| Compound | Symmetry | Theory | Volume [Å³ per atom] | experiment |
|---|---|---|---|---|
| perovskite KZnF3 | Pm-3m | TPSS | 13.8 | volume = 13.29 Å³/atom (diffraction) |